Eu(SCN)2 (C2/c): calculated and measured properties

### Volume
| source | value | notes |
|---|---|---|
| DFT (r2SCAN) | 18.44 Å³/atom | calculated |
| lab | 18.84 Å³/atom | diffraction |